Relaxed structures from a DFT study of In on Si's site in ZrSiO4 (I41/amd)

They can include metastable forms and reference structures, such as a clean host or a free molecule. Learned potentials proposed many of the starting structures, and made any amorphous part.

A periodic cell (InO168Si41Zr42, charge -2, atomic moments summing to 0.7 μB), relaxed in r2SCAN with forces of up to 0.18 eV/Å left:
252
Lattice="-13.2452 0 5.988 -6.6226 -13.2452 0 3.3113 3.3113 14.9701" pbc="T T T"
O -4.521 -8.279 0.299
Si -3.315 -4.959 0.744
O -6.944 -10.212 0.84
O -6.632 -12.842 0.973
O -9.913 -12.812 1.822
O -3.316 -6.178 1.814
O -3.319 -3.741 1.817
Si -6.628 -4.954 2.241
Zr -3.304 -1.642 2.247
In -6.113 -11.327 2.296
O -5.408 -8.311 2.629
O -7.852 -8.269 2.673
O -5.403 -1.652 2.673
O -1.233 -1.669 2.657
O -12.017 -11.584 3.321
O -7.844 -4.964 3.319
O -5.407 -4.965 3.312
O -7.836 -11.564 3.506
Si -6.617 -8.304 3.724
Zr -9.937 -4.971 3.743
Zr -3.313 -4.967 3.73
Si -6.621 -1.657 3.746
Zr -9.809 -11.591 3.774
O -9.94 -9.489 4.168
O -9.936 -7.051 4.175
O -3.322 -7.051 4.17
O -9.935 -2.874 4.166
O -3.316 -2.887 4.174
O -3.313 -0.453 4.183
O -13.248 -9.489 4.816
O -6.567 -9.515 4.813
O -6.607 -7.074 4.796
O -13.231 -7.049 4.81
O -6.628 -2.883 4.809
O -6.63 -0.441 4.818
O -0.245 -0.568 4.937
Zr -13.23 -11.589 5.224
Si -9.934 -8.277 5.238
Zr -6.627 -4.981 5.23
Si -9.944 -1.655 5.243
Zr -6.63 -11.68 5.3
Zr -13.244 -4.953 5.256
Si -3.328 -1.67 5.25
O -15.332 -11.612 5.653
O -11.177 -11.583 5.691
O -17.766 -11.527 5.665
O -11.15 -4.962 5.662
O -8.714 -4.965 5.664
O -4.536 -4.97 5.656
O -2.093 -4.971 5.661
O -8.736 -11.616 5.762
O -11.15 -8.277 6.317
O -8.713 -8.285 6.309
O -4.517 -8.274 6.333
O -15.324 -8.247 6.292
O -11.155 -1.664 6.317
O -8.72 -1.651 6.308
O -4.557 -1.659 6.312
O -2.143 -1.719 6.364
Si -16.542 -11.57 6.743
Zr -13.246 -8.278 6.733
Zr -6.616 -8.306 6.72
Si -9.934 -4.959 6.737
Si -3.317 -4.968 6.725
Zr -6.641 -1.658 6.734
Zr -13.254 -1.567 6.709
Si -9.978 -11.593 6.774
O -6.632 -6.202 7.146
O -6.63 -3.76 7.148
O -13.257 -10.369 7.167
O -6.662 -10.36 7.205
O -13.244 -6.192 7.159
O -13.244 -3.752 7.159
O -6.631 0.432 7.165
O 0.008 0.41 7.211
O -9.966 -10.369 7.844
O -16.434 -10.329 7.786
O -9.934 -6.185 7.803
O -3.307 -6.186 7.797
O -3.333 -3.756 7.806
O -9.935 -3.744 7.813
O -9.953 0.447 7.809
O -3.359 0.432 7.846
Si -13.265 -11.593 8.238
Zr -16.554 -8.278 8.222
Zr -9.934 -8.276 8.233
Zr -3.307 -8.269 8.248
Si -13.247 -4.965 8.226
Si -6.634 -4.981 8.216
Zr -3.332 -1.655 8.241
Zr -9.953 -1.635 8.248
Si -0.006 1.655 8.252
O -7.843 -1.682 8.639
O -14.46 -8.263 8.655
O -12.021 -8.282 8.662
O -7.848 -8.272 8.658
O -5.4 -8.282 8.663
O -5.415 -1.658 8.66
O -1.23 -1.667 8.67
O -12.03 -1.634 8.707
O -14.462 -11.611 9.328
O -12.036 -11.589 9.308
O -14.469 -4.983 9.3
O -12.028 -4.991 9.302
O -7.849 -4.976 9.296
O -5.413 -4.98 9.283
O -1.227 1.642 9.324
O 1.224 1.672 9.31
Zr -9.95 -11.587 9.744
Si -13.245 -8.284 9.727
Si -6.627 -8.277 9.726
Zr -9.944 -4.965 9.723
Zr -3.315 -4.95 9.698
Si -13.282 -1.668 9.744
Si -6.639 -1.659 9.725
Si 0.001 -1.657 9.726
O -18.527 -12.322 9.848
Zr -16.611 -11.601 9.811
O -16.566 -9.484 10.15
O -3.323 -2.858 10.142
O -9.932 -9.495 10.168
O -9.936 -7.057 10.154
O -3.306 -7.042 10.151
O -9.948 -2.897 10.171
O -9.763 -0.474 10.171
O -3.318 -0.425 10.166
O -13.245 -9.502 10.802
O -6.636 -9.5 10.795
O -13.244 -7.07 10.804
O -6.631 -7.054 10.794
O -13.237 -2.93 10.78
O -6.639 -2.879 10.793
O -6.629 -0.448 10.807
O 0.001 -0.437 10.798
Si -16.559 -8.275 11.229
Si -9.939 -8.271 11.232
Si -3.308 -8.26 11.23
Zr -13.245 -4.984 11.218
Zr -6.63 -4.966 11.211
Si -9.915 -1.671 11.237
Si -3.316 -1.648 11.227
Zr -6.634 1.649 11.214
Zr -0.008 1.654 11.225
O -11.158 -4.982 11.65
O -8.72 -4.972 11.649
O -4.536 -4.902 11.595
O -2.083 -4.884 11.582
O 2.083 1.615 11.629
O -15.315 -11.579 11.69
O -4.539 1.662 11.658
O -2.102 1.658 11.658
O -17.761 -11.401 11.821
O -15.333 -8.279 12.297
O -11.16 -8.275 12.3
O -8.722 -8.267 12.306
O -4.551 -8.259 12.268
O -8.716 -1.695 12.336
O -11.16 -1.622 12.282
O -4.537 -1.648 12.296
O -2.092 -1.645 12.292
Si -3.303 -4.906 12.65
Zr -13.246 -8.288 12.724
Zr -6.634 -8.279 12.72
Si -9.94 -4.967 12.722
Zr -13.276 -1.689 12.733
Zr -6.627 -1.656 12.725
Zr 0.001 -1.656 12.72
Si -3.32 1.665 12.729
Si -16.51 -11.544 12.788
O -6.648 -10.382 13.127
O -13.237 -6.204 13.147
O -6.62 -6.175 13.14
O -13.238 -3.768 13.141
O -6.651 -3.739 13.122
O -0.014 0.432 13.143
O -13.239 -10.37 13.157
O -6.619 0.432 13.153
O -3.271 -6.153 13.637
O -3.312 -3.702 13.742
O -9.94 -10.36 13.798
O -9.94 -6.185 13.796
O -9.951 -3.747 13.793
O -9.901 0.45 13.826
O -3.317 0.445 13.799
O -16.445 -10.349 13.881
Zr -9.935 -8.271 14.23
Zr -3.357 -8.264 14.198
Si -13.238 -4.983 14.213
Si -6.645 -4.948 14.205
Zr -9.939 -1.652 14.224
Zr -3.315 -1.637 14.227
Si -6.612 1.652 14.224
Si -0.014 1.655 14.214
O -12.025 -8.282 14.649
O -5.469 -8.336 14.57
O -12.022 -1.667 14.649
O -5.409 -1.652 14.642
O -1.223 -1.643 14.64
O -14.461 -8.269 14.65
O -7.865 -8.274 14.667
O -7.845 -1.658 14.656
O -14.464 -4.973 15.27
O -12.024 -4.974 15.291
O -7.863 -4.971 15.278
O -5.433 -4.868 15.266
O -7.821 1.644 15.307
O 1.202 1.648 15.278
O -5.392 1.658 15.294
O -1.232 1.666 15.287
Zr -3.329 -4.954 15.612
Si -13.242 -8.278 15.723
Si -6.615 -8.283 15.719
Zr -9.93 -4.968 15.723
Si -6.622 -1.658 15.723
Zr -9.922 1.655 15.735
Zr -3.308 1.67 15.729
O -9.937 -9.491 16.146
O -9.941 -7.055 16.144
O -9.933 -2.878 16.144
O -3.321 -2.84 16.124
O -9.938 -0.448 16.143
O -16.559 -9.49 16.163
O -3.316 -0.411 16.151
O -13.245 -9.5 16.79
O -13.245 -7.053 16.786
O -6.588 -7.047 16.765
O -13.237 -2.874 16.786
O -6.633 -2.87 16.8
O -6.611 -0.435 16.792
Si -9.919 -8.272 17.226
Zr -13.236 -4.962 17.201
Zr -6.604 -4.977 17.209
Si -9.934 -1.662 17.22
Zr -6.617 1.655 17.218
O -11.145 -4.955 17.639
O -8.708 -4.965 17.636
O -8.714 1.616 17.617
O -4.531 1.663 17.644
O -15.323 -8.27 18.269
O -11.156 -8.274 18.282
O -11.158 -1.659 18.287
O -8.713 -1.652 18.288
Zr -13.248 -8.272 18.724
Si -9.923 -4.959 18.712
Si -9.94 1.626 18.686
O -13.227 -6.169 19.113
O -13.249 -3.738 19.123
O -6.643 2.873 19.135
O -9.948 2.874 19.686
O -9.937 0.422 19.768
Si -13.234 -4.958 20.195
O -12.032 -1.654 20.628

A periodic cell (InO64Si15Zr16, charge +3), relaxed in HSE06 with forces of up to 0.27 eV/Å left:
96
Lattice="6.6226 -6.6226 5.988 6.6226 6.6226 5.988 -6.6226 -6.6226 5.988" pbc="T T T"
O -1.206 -1.589 2.617
O 1.19 -1.61 2.622
Si -0.01 -1.629 3.728
Zr 3.422 1.543 3.895
O 3.287 -2.929 4.149
O 3.315 -0.511 4.178
O -0.017 -2.871 4.777
O -0.029 -0.44 4.824
Zr 0.024 -4.959 5.23
Si 3.26 -1.726 5.234
O 4.489 -5.096 5.572
O -2.156 -5.017 5.588
O 2.08 -4.977 5.643
O 4.616 1.601 5.711
O 2.182 1.624 5.765
O -4.747 -4.992 6.05
O 2.062 -1.703 6.324
O 4.482 -1.669 6.299
Si -3.25 -5.086 6.746
Si 3.306 -5.009 6.709
Zr -0.007 -1.65 6.72
Zr 6.486 -1.499 6.659
Si 3.404 1.629 6.793
Zr 6.618 4.807 6.758
O 6.131 -3.898 7.031
O -0.02 -6.177 7.129
O -0.042 -3.742 7.135
O 6.69 0.442 7.144
O 6.644 2.839 7.14
O 3.269 -6.207 7.81
O -3.248 -3.789 7.794
O 3.317 -3.781 7.779
O 3.414 2.856 7.843
O -3.197 -6.243 7.851
O 3.381 0.413 7.855
O 5.764 -5.224 7.973
In 7.905 -3.898 7.983
Zr -3.299 -8.325 8.217
Zr 3.289 -8.287 8.23
Si -0.009 -4.962 8.2
Zr 3.267 -1.692 8.246
Si 6.657 1.64 8.235
O -1.216 -8.307 8.631
O 1.211 -8.281 8.642
O 7.788 -1.854 8.616
O 5.386 -1.592 8.619
O -1.19 -1.582 8.695
O 1.212 -1.611 8.688
O 5.397 -4.942 9.179
O -1.18 -4.956 9.321
O 1.209 -4.955 9.28
O 5.442 1.634 9.293
O 7.865 1.647 9.292
O 8.009 -5.095 9.527
Si -0.007 -8.27 9.699
Zr 3.234 -4.991 9.703
Si 6.559 -1.665 9.731
Zr 3.379 1.632 9.676
Zr 9.917 1.631 9.691
Si 0.023 -1.599 9.784
O 3.303 -2.877 10.122
O 9.959 -2.9 10.13
O 9.889 -0.474 10.113
O 3.283 -9.547 10.172
O 3.267 -7.101 10.162
O 3.253 -0.428 10.184
O -0.023 -9.464 10.814
O -0.023 -7.043 10.777
O 0.009 -2.861 10.809
O 6.573 -2.91 10.755
O 6.66 -0.446 10.774
O 0.007 -0.418 10.941
Zr -0.1 -11.543 11.051
Si 3.267 -8.325 11.241
Zr 6.753 -4.991 11.22
Zr 0.057 -4.948 11.175
Si 3.296 -1.674 11.223
Si 9.931 -1.69 11.214
O 4.572 -4.987 11.542
O 2.122 -4.97 11.622
O 2.042 -8.392 12.333
O 4.5 -8.284 12.316
O 2.084 -1.684 12.312
O 4.528 -1.678 12.279
O 8.719 -1.7 12.295
O 11.159 -1.655 12.287
Si 3.385 -4.972 12.658
Zr 6.619 -1.662 12.704
O 6.679 -6.189 13.13
O 6.689 -3.75 13.112
O 3.336 -6.193 13.748
O 3.356 -3.778 13.758
Zr 3.431 -8.207 14.233
Si 6.684 -4.962 14.175
O 5.434 -4.967 15.228
O 7.86 -4.955 15.318

A periodic cell (InO64Si15Zr16, charge +2, net moment 1 μB), relaxed in HSE06 with forces of up to 0.10 eV/Å left:
96
Lattice="6.6226 -6.6226 5.988 6.6226 6.6226 5.988 -6.6226 -6.6226 5.988" pbc="T T T"
O 1.186 -1.594 2.63
O -1.214 -1.682 2.651
Si -0.006 -1.652 3.745
Zr 3.427 1.569 3.904
O 3.29 -2.911 4.142
O 3.311 -0.495 4.171
O 0.013 -2.892 4.791
O -0.027 -0.472 4.858
Zr 0.029 -4.96 5.229
Si 3.258 -1.707 5.231
O 4.507 -5.067 5.592
O -2.165 -4.976 5.618
O 2.094 -4.958 5.652
O 4.621 1.617 5.717
O 2.185 1.632 5.803
O -4.74 -5.038 5.992
O 2.066 -1.702 6.332
O 4.478 -1.626 6.281
Zr 6.523 -1.567 6.563
Si 3.325 -4.995 6.717
Si -3.291 -5.06 6.754
O 6.301 -3.603 6.804
Zr -0.004 -1.65 6.75
Si 3.416 1.636 6.811
Zr 6.611 4.833 6.763
O -0.019 -6.156 7.108
O -0.025 -3.73 7.142
O 6.689 0.438 7.14
O 6.655 2.847 7.151
O -3.216 -6.228 7.849
O 3.256 -6.2 7.805
O -3.39 -3.789 7.815
O 3.368 -3.781 7.8
O 3.395 0.422 7.872
O 3.425 2.864 7.857
O 5.89 -5.703 8.147
In 7.701 -4.052 8.053
Zr -3.304 -8.306 8.21
Zr 3.3 -8.28 8.22
Si -0.001 -4.953 8.199
Zr 3.296 -1.681 8.243
Si 6.658 1.624 8.232
O -1.221 -8.219 8.562
O 1.22 -8.182 8.563
O 7.812 -1.904 8.628
O 5.382 -1.604 8.616
O -1.203 -1.58 8.698
O 1.211 -1.595 8.7
O 5.428 -5.221 9.256
O 1.22 -4.951 9.277
O -1.18 -4.934 9.308
O 5.447 1.633 9.306
O 7.868 1.64 9.298
Si -0.001 -8.179 9.607
O 8.029 -5.123 9.618
Zr 3.251 -4.993 9.703
Si 6.57 -1.684 9.701
Zr 3.368 1.639 9.699
Zr 9.929 1.636 9.7
Si 0.011 -1.567 9.794
O 3.301 -7.095 10.147
O 3.301 -2.881 10.123
O 9.998 -2.899 10.143
O 9.89 -0.469 10.113
O 3.258 -9.534 10.17
O 3.263 -0.427 10.183
O 0.008 -9.414 10.619
O -0.02 -6.996 10.725
O 6.552 -2.937 10.73
O 0.007 -2.84 10.821
O 6.666 -0.467 10.762
O -0.009 -0.393 10.954
Zr -0.087 -11.435 11.09
Si 3.287 -8.309 11.233
Zr 0.063 -4.934 11.193
Si 3.289 -1.674 11.217
Si 9.943 -1.681 11.21
Zr 6.745 -5.01 11.263
O 2.127 -4.97 11.622
O 4.567 -4.98 11.567
O 2.066 -8.305 12.307
O 4.509 -8.316 12.322
O 2.082 -1.68 12.314
O 4.523 -1.677 12.263
O 8.723 -1.713 12.271
O 11.157 -1.639 12.301
Si 3.376 -4.972 12.675
Zr 6.62 -1.65 12.661
O 6.682 -3.733 13.126
O 6.669 -6.174 13.152
O 3.342 -6.191 13.761
O 3.344 -3.769 13.765
Zr 3.38 -8.234 14.223
Si 6.679 -4.941 14.199
O 5.427 -4.941 15.239
O 7.872 -4.945 15.313

A periodic cell (InO64Si15Zr16, charge +1), relaxed in HSE06 with forces of up to 0.15 eV/Å left:
96
Lattice="6.6226 -6.6226 5.988 6.6226 6.6226 5.988 -6.6226 -6.6226 5.988" pbc="T T T"
O -1.25 -1.756 2.717
O 1.186 -1.613 2.691
O 1.448 1.447 3.686
Si -0.024 -1.668 3.78
Zr 3.453 1.593 3.903
O 3.289 -2.901 4.145
O 3.334 -0.483 4.177
O 0.005 -2.903 4.833
O -0.039 -0.496 4.903
Zr 0.005 -4.968 5.236
Si 3.266 -1.694 5.238
O -2.188 -4.96 5.649
O 2.064 -4.959 5.644
O 4.464 -5.037 5.559
O 4.632 1.637 5.727
O 2.193 1.643 5.833
O -4.752 -5.03 5.965
O 2.066 -1.693 6.338
O 4.48 -1.598 6.293
Zr 6.55 -1.531 6.579
Si 3.301 -4.99 6.695
Si -3.338 -5.033 6.776
O 6.275 -3.52 6.786
Zr -0.012 -1.666 6.778
Si 3.434 1.643 6.827
Zr 6.568 5.001 6.843
O -0.014 -6.162 7.12
O 6.692 0.497 7.147
O -0.006 -3.741 7.159
O 6.648 2.925 7.173
O 6.138 -6.037 7.7
O 3.232 -6.212 7.762
O 3.363 -3.778 7.778
O -3.224 -6.219 7.856
O -3.475 -3.797 7.854
O 3.393 0.429 7.89
O 3.413 2.866 7.879
In 7.437 -4.287 8.106
Zr -3.318 -8.297 8.219
Zr 3.292 -8.291 8.232
Si 0.045 -4.961 8.22
Zr 3.297 -1.671 8.245
Si 6.64 1.694 8.235
O -1.226 -8.21 8.568
O 1.213 -8.177 8.567
O 7.79 -1.915 8.617
O 5.371 -1.577 8.625
O -1.222 -1.592 8.705
O 1.199 -1.593 8.711
O 5.519 -5.42 8.915
O -1.143 -4.914 9.321
O 1.282 -4.949 9.277
O 5.433 1.649 9.325
O 7.855 1.666 9.301
Si -0.005 -8.158 9.621
Zr 3.376 -5.024 9.628
Si 6.567 -1.703 9.699
Zr 3.341 1.641 9.729
Zr 9.918 1.644 9.676
Si -0.009 -1.558 9.806
O 3.313 -7.097 10.134
O 3.314 -2.886 10.117
O 9.863 -0.467 10.112
O 3.226 -9.535 10.187
O 9.995 -2.894 10.157
O 3.249 -0.433 10.193
O 0.011 -9.4 10.62
O -0.013 -6.97 10.734
O 6.537 -2.986 10.694
O 0.002 -2.805 10.847
O 6.657 -0.494 10.776
O -0.037 -0.362 10.943
Zr -0.118 -11.427 11.137
Si 3.284 -8.301 11.235
Zr 0.104 -4.878 11.218
Si 3.27 -1.684 11.226
Si 9.926 -1.674 11.217
Zr 6.768 -5.05 11.281
O 4.605 -5.002 11.523
O 2.164 -4.965 11.603
O 2.067 -8.255 12.306
O 4.499 -8.342 12.331
O 2.069 -1.653 12.336
O 4.514 -1.686 12.265
O 8.699 -1.727 12.268
O 11.128 -1.635 12.32
Si 3.405 -4.978 12.649
Zr 6.606 -1.659 12.674
O 6.676 -3.735 13.132
O 6.67 -6.176 13.174
O 3.363 -6.192 13.748
O 3.373 -3.769 13.743
Zr 3.329 -8.265 14.222
Si 6.674 -4.936 14.218
O 5.419 -4.928 15.253
O 7.865 -4.94 15.327

A periodic cell (InO64Si15Zr16, net moment 1 μB), relaxed in HSE06 with forces of up to 0.20 eV/Å left:
96
Lattice="6.6226 -6.6226 5.988 6.6226 6.6226 5.988 -6.6226 -6.6226 5.988" pbc="T T T"
O -1.199 -1.615 2.646
O 1.216 -1.632 2.674
Si -0.002 -1.646 3.745
Zr 3.364 1.625 3.856
O 3.325 -2.894 4.182
O 3.352 -0.47 4.168
O -0.013 -2.89 4.797
O -0.037 -0.491 4.883
Si 3.301 -1.671 5.245
Zr -0.006 -4.961 5.253
O 4.515 -5.061 5.627
O -4.605 -5.018 5.724
O 2.093 -4.967 5.68
O -2.139 -4.949 5.676
O 4.579 1.643 5.706
O 2.135 1.666 5.822
O 2.085 -1.672 6.317
O 4.51 -1.595 6.31
Zr 6.6 -1.573 6.604
Si 3.328 -4.982 6.742
O 6.405 -3.564 6.732
Zr -0.009 -1.677 6.738
Zr 6.624 4.885 6.706
Si -3.347 -4.994 6.763
Si 3.379 1.655 6.812
O 6.668 -6.189 7.027
O -0.006 -6.17 7.126
O -0.002 -3.754 7.144
O 6.638 0.454 7.175
O 6.626 2.869 7.18
O -3.308 -6.212 7.82
O 3.351 -6.19 7.819
O -3.44 -3.781 7.839
O 3.378 -3.753 7.797
O 3.376 0.436 7.878
O 3.41 2.881 7.869
Zr -3.312 -8.279 8.239
Zr 3.32 -8.266 8.237
Si 0.02 -4.968 8.224
Zr 3.309 -1.669 8.237
In 6.833 -4.48 8.327
Si 6.62 1.654 8.257
O -1.217 -8.204 8.578
O 1.231 -8.176 8.578
O 7.804 -1.81 8.625
O 1.21 -1.679 8.642
O -1.229 -1.686 8.65
O 5.388 -1.674 8.655
O -1.194 -4.953 9.297
O 1.235 -4.961 9.291
O 5.409 1.644 9.338
O 7.828 1.652 9.336
O 5.352 -4.996 9.548
Si 0.007 -8.196 9.627
O 8.005 -5.179 9.659
Si -0.004 -1.656 9.713
Si 6.605 -1.664 9.719
Zr 9.906 1.637 9.745
Zr 3.372 -4.977 9.783
Zr 3.317 1.646 9.753
O 9.896 -0.468 10.138
O 3.283 -9.506 10.165
O 3.316 -7.079 10.161
O 3.28 -2.874 10.152
O 9.971 -2.889 10.166
O 3.289 -0.44 10.172
O 0.025 -9.448 10.601
O -0.007 -7.015 10.751
O 0.003 -2.876 10.799
O 6.634 -2.89 10.787
O -0.005 -0.44 10.768
O 6.639 -0.444 10.783
Zr -0.043 -11.518 11.098
Si 3.302 -8.289 11.235
Zr 0.033 -4.947 11.203
Si 3.297 -1.665 11.229
Si 9.943 -1.668 11.227
Zr 6.624 -5.021 11.314
O 2.079 -4.969 11.669
O 4.511 -4.989 11.764
O 2.078 -8.257 12.291
O 4.503 -8.32 12.329
O 2.08 -1.661 12.309
O 4.521 -1.681 12.285
O 8.735 -1.678 12.3
O 11.169 -1.641 12.293
Zr 6.627 -1.648 12.684
Si 3.27 -4.98 12.773
O 6.621 -6.204 13.176
O 6.625 -3.73 13.156
O 3.242 -6.204 13.838
O 3.254 -3.759 13.839
Zr 3.3 -8.301 14.226
Si 6.627 -4.957 14.205
O 5.39 -4.964 15.255
O 7.849 -4.958 15.27

A periodic cell (InO64Si15Zr16, charge -1), relaxed in HSE06:
96
Lattice="6.6226 -6.6226 5.988 6.6226 6.6226 5.988 -6.6226 -6.6226 5.988" pbc="T T T"
O -1.211 -1.6 2.666
O 1.22 -1.604 2.665
Si 0.004 -1.639 3.736
Zr 3.323 1.658 3.825
O 3.318 -2.863 4.168
O 3.342 -0.439 4.168
O 0.004 -2.874 4.795
O 0.008 -0.455 4.85
Zr 0.004 -4.964 5.237
Si 3.319 -1.649 5.239
O -4.508 -4.96 5.632
O 4.515 -4.968 5.63
O -2.088 -4.964 5.682
O 2.096 -4.961 5.682
O 4.559 1.659 5.692
O 2.122 1.659 5.822
O 2.106 -1.654 6.311
O 4.53 -1.622 6.308
Si -3.322 -4.964 6.743
Si 3.33 -4.965 6.742
Zr 0.004 -1.669 6.71
Zr 6.627 -1.641 6.651
Zr 6.627 4.967 6.654
O 6.632 -6.306 6.831
O 6.616 -3.614 6.825
Si 3.371 1.659 6.806
O 0.005 -6.171 7.133
O 0.003 -3.757 7.133
O 6.627 0.447 7.172
O 6.627 2.875 7.173
O -3.355 -6.181 7.812
O 3.361 -6.18 7.812
O -3.356 -3.749 7.814
O 3.37 -3.749 7.813
O 3.389 0.435 7.865
O 3.389 2.883 7.864
Zr -3.322 -8.261 8.232
Zr 3.33 -8.26 8.233
Si 0.005 -4.965 8.223
In 6.629 -4.952 8.233
Zr 3.331 -1.666 8.232
Si 6.627 1.661 8.242
O -1.22 -8.202 8.6
O 1.229 -8.201 8.598
O -1.22 -1.725 8.601
O 1.229 -1.725 8.601
O 5.411 -1.699 8.652
O 7.842 -1.704 8.652
O -1.209 -4.964 9.293
O 1.219 -4.962 9.293
O 5.419 1.658 9.331
O 7.835 1.658 9.331
O 5.282 -4.982 9.637
O 7.973 -4.969 9.638
Si 0.005 -8.219 9.658
Si 0.004 -1.707 9.66
Si 6.627 -1.667 9.723
Zr 3.31 -4.964 9.814
Zr 3.331 1.659 9.755
Zr 9.923 1.659 9.753
O 3.316 -9.486 10.155
O 3.286 -7.061 10.158
O 3.292 -2.866 10.155
O 9.966 -2.867 10.156
O 3.313 -0.441 10.156
O 9.938 -0.442 10.154
O 0.007 -9.468 10.642
O 0.003 -0.458 10.645
O 0.006 -7.03 10.772
O 0.004 -2.895 10.773
O 6.624 -2.856 10.83
O 6.629 -0.434 10.784
Zr 0.004 -11.586 11.135
Si 3.312 -8.272 11.227
Zr 0.005 -4.962 11.228
Si 3.313 -1.656 11.226
Si 9.942 -1.656 11.226
Zr 6.627 -4.967 11.32
O 2.072 -4.963 11.68
O 4.509 -4.958 11.809
O 2.102 -8.251 12.297
O 4.526 -8.274 12.298
O 2.101 -1.68 12.296
O 4.527 -1.653 12.297
O 8.728 -1.655 12.296
O 11.153 -1.676 12.297
Zr 6.627 -1.639 12.697
Si 3.261 -4.962 12.793
O 6.626 -6.2 13.176
O 6.628 -3.728 13.176
O 3.244 -6.188 13.851
O 3.242 -3.739 13.854
Zr 3.302 -8.289 14.22
Si 6.627 -4.963 14.22
O 5.391 -4.963 15.265
O 7.863 -4.965 15.265

A periodic cell (InO64Si15Zr16, charge -2, net moment 1 μB), relaxed in HSE06:
96
Lattice="6.6226 -6.6226 5.988 6.6226 6.6226 5.988 -6.6226 -6.6226 5.988" pbc="T T T"
O -1.206 -1.634 2.645
O 1.229 -1.625 2.712
Si -0.02 -1.664 3.751
Zr 3.272 1.645 3.823
O 1.352 0.965 3.866
O 3.465 -0.471 4.142
O 3.315 -2.884 4.176
O 0.004 -2.927 4.785
O -0.22 -0.564 4.928
Zr 0 -4.993 5.232
Si 3.314 -1.649 5.227
O 4.472 -5.022 5.586
O -2.096 -4.994 5.657
O 2.077 -4.972 5.679
O -4.52 -4.896 5.661
O 4.556 1.668 5.684
O 2.128 1.85 5.829
O 2.071 -1.619 6.266
O 4.495 -1.591 6.326
Zr 6.599 -1.646 6.625
Si 3.324 -4.961 6.73
Si -3.308 -4.95 6.745
Zr -0.027 -1.699 6.728
Zr 6.628 5.055 6.69
O 6.323 -3.589 6.811
Si 3.377 1.71 6.799
O 6.626 -6.227 6.933
O 0 -6.192 7.136
O -0.012 -3.776 7.14
O 6.618 0.459 7.146
O 6.634 2.894 7.168
O -3.335 -6.18 7.801
O 3.362 -6.168 7.81
O -3.206 -3.725 7.801
O 3.348 -3.726 7.776
O 3.337 0.465 7.841
O 3.43 2.908 7.887
Zr -3.311 -8.261 8.235
Zr 3.34 -8.246 8.23
Si 0.013 -4.985 8.235
Zr 3.322 -1.645 8.221
Si 6.621 1.669 8.222
In 7.11 -4.726 8.273
O -1.203 -8.237 8.579
O 1.244 -8.205 8.597
O -1.217 -1.684 8.628
O 1.228 -1.708 8.611
O 7.823 -1.707 8.607
O 5.385 -1.65 8.671
O -1.2 -4.986 9.311
O 1.241 -4.96 9.286
O 5.415 1.634 9.317
O 7.834 1.64 9.31
O 5.409 -4.935 9.508
Si 0.014 -8.221 9.648
Si 0.012 -1.683 9.684
Si 6.624 -1.691 9.708
Zr 9.917 1.649 9.73
Zr 3.317 1.672 9.75
Zr 3.444 -4.953 9.757
O 3.305 -2.857 10.142
O 9.928 -2.867 10.137
O 9.907 -0.452 10.133
O 3.331 -9.476 10.156
O 3.319 -7.054 10.154
O 3.283 -0.427 10.155
O 0.029 -9.466 10.637
O 0.016 -0.441 10.691
O 0 -7.032 10.757
O 0.008 -2.874 10.781
O 6.679 -2.896 10.797
O 6.648 -0.466 10.782
Zr -0.045 -11.575 11.192
Si 3.309 -8.266 11.227
Zr 0.022 -4.941 11.21
Si 9.934 -1.658 11.215
Si 3.309 -1.65 11.22
Zr 6.629 -5.057 11.292
O 2.086 -4.952 11.657
O 4.515 -4.978 11.747
O 2.082 -8.272 12.279
O 4.492 -8.295 12.334
O 2.108 -1.662 12.307
O 4.537 -1.655 12.273
O 11.155 -1.654 12.275
O 8.736 -1.649 12.301
Zr 6.637 -1.673 12.688
Si 3.272 -4.96 12.756
O 6.648 -6.205 13.181
O 6.607 -3.735 13.178
O 3.262 -6.184 13.819
O 3.277 -3.74 13.827
Zr 3.3 -8.287 14.211
Si 6.632 -4.963 14.228
O 5.39 -4.981 15.268
O 7.862 -4.95 15.279
